Calculated properties

Compound, Space group, Theory, Remark, Energy of formation [eV per atom], experiment
tetragonal HfPbO3, P4mm, SevenNet-l3i5 (machine-learned potential), -, -2.57, -
KGeAsCl2, P-6m2, DFT-r2SCAN, doubtful: it includes the strain energy of another functional's geometry, -0.80, -
orthorhombic SnPbO3, Pnma, MACE-MPA-0 (machine-learned potential), -, -1.54, -
4H-SnS2, P63mc, PET-MAD-S 1.6+D3(BJ) (machine-learned potential), -, -0.60, SnS2 (P-3m1): formation enthalpy = -154 kJ/mol (298 K)
trigonal Ge2SSe3, P3m1, rev-vdW-DF2, -, -0.17, -
rhombohedral BiSbS3, R3m, PBE+D3(BJ), -, -0.41, -
monoclinic CdPb5Te6, C2/m, WC, doubtful: it includes the strain energy of another functional's geometry, -0.38, -
rhombohedral MoTiLi2O6, R-3, DFT (LDA), -, -2.72, -
trigonal TaTiTe4, P-3m1, MACE-MPA-0 (machine-learned potential), doubtful: it includes the strain energy of another functional's geometry, -0.54, -
orthorhombic AlGa5P6, C222, DFT-PBE, -, -0.46, -
akimotoite (MgSiO3), R-3, DFT-PBEsol, -, -2.85, "formation enthalpy = -1486.6 kJ/mol (ilmenite, 298.15 K)"
orthorhombic BP, Fmm2, MACE-MPA-0 (machine-learned potential), doubtful: it includes the strain energy of another functional's geometry, 0.00, "BP (F-43m): formation enthalpy = -115.5 kJ/mol (298 K, fluorine combustion calorimetry)"
rhombohedral Ge5SiN8, R-3m, revPBE, doubtful: it includes the strain energy of another functional's geometry, 0.07, -
Pb2TiRuO6, I4/m, PBE+rVV10L, -, -1.73, -
orthorhombic ZrSiSe4, Cmmm, DFT-PBE, -, -0.63, -
ZrSi3C2Ge2, P3m1, rSCAN, doubtful: it includes the strain energy of another functional's geometry, 0.14, -
orthorhombic ZnGeN2, Ima2, DFT-PBEsol, -, 0.13, -
orthorhombic SnGeTe2, Imma, PET-OMAD-S (machine-learned potential), -, -0.18, -
monoclinic SbInP2, Cm, PET-OMat-S (machine-learned potential), -, 0.11, -
Sr5Ge3H, I4/mcm, PET-OMAD-S (machine-learned potential), -, -0.59, -
orthorhombic NiTiSi4, Amm2, DFT-PBE, doubtful: it includes the strain energy of another functional's geometry, -0.19, -
trigonal W2SeTe3, P3m1, MACE-MPA-0 (machine-learned potential), doubtful: it includes the strain energy of another functional's geometry, -0.18, -
monoclinic Pt5Ge2Si3, C2/m, DFT-r2SCAN, -, -0.37, -
trigonal Zr3SrBa2O9, P-3m1, SevenNet-l3i5 (machine-learned potential), -, -3.22, -
orthorhombic Hg5S3SeTe, Imm2, rev-vdW-DF2, doubtful: it includes the strain energy of another functional's geometry, -0.16, -
trigonal GeVCSn, P3m1, PET-OMat-S (machine-learned potential), not the ground state, 0.65, -
hexagonal W2CO, P-6m2, BLYP, doubtful: it includes the strain energy of another functional's geometry, -0.33, -
tetragonal Zr2NbCN2, I4mm, DFT-PBEsol, doubtful: it includes the strain energy of another functional's geometry, -1.40, -
ZnCuSi2, Pmn21, DFT-PBE, doubtful: it includes the strain energy of another functional's geometry, 0.24, -
CuPt-ordered GaInSb2, R3m, DFT-PBE, -, -0.12, -
rhombohedral Co7Mo3Ti3, R3m, DFT-PBEsol, -, -0.19, -
orthorhombic Ge7C3, Imm2, DFT-PBEsol, -, 0.45, -